When In$_{2}$Ge$_{2}$O$_{7}$ (Fd$\bar{3}$m) is calculated with HSE06@PBE, the calculated smallest direct gap is 2.689 eV. Measurements on In2Ge2O7 (C2/m) find a band gap of 4.43 eV.

We ran Stillinger-Weber (force field) on CdHgZnTe$_{3}$ (Imm2) (remark: without LO-TO splitting) and found that its highest zone-center phonon frequency is 258 cm⁻¹.

When RbCl (Pm$\bar{3}$m) (biaxial ε$_{∥}$ = -1.2%, (110) plane) is calculated with DFT-PBEsol, the density is 3.470 g/cm³, the mean distance to the nearest neighbour is 3.326 Å, the shortest distance from Rb to its first shell of neighbours is 3.326 Å, the longest distance from Rb to its first shell of neighbours is 3.373 Å and the strain normal to the (110) plane is 0.890 %. When unstrained RbCl (cubic, Fm-3m) is measured, the density is 2.76 g/cm³ (298 K).

When ordered Ta$_{0.5}$Nb$_{0.5}$MoP$_{2}$ (Pmm2) is calculated with MACE-MPA-0 (machine-learned potential), the volume is 14.8 Å³ per atom.

We ran DFT-PBEsol on Mn$_{3}$Ru$_{3}$In$_{2}$C$_{2}$ (P4mm) and found that its volume is 12.7 Å³ per atom.

When KSrCO$_{3}$F (P$\bar{6}$m2) ([0001] axis strained uniaxially by +3%) is calculated with DFT (LDA), the volume is 15.2 Å³ per atom. Experiment gives unstrained KSrCO3F (P-6m2) a volume of 16.07 Å³/atom (293 K, diffraction).

When ReWS$_{2}$Se$_{2}$ (P3m1) (under an applied pressure of 1.5 GPa) is calculated with WC, the calculated band gap is 0.00 eV.

When Mg2CuZnO4 (R3m) is calculated with WC, the density of states within about 0.2 eV of the Fermi level is 0.384 states/eV per atom, the spin polarisation near the Fermi level is -99.73 % and the largest spin moment on one atom is 0.569 μB.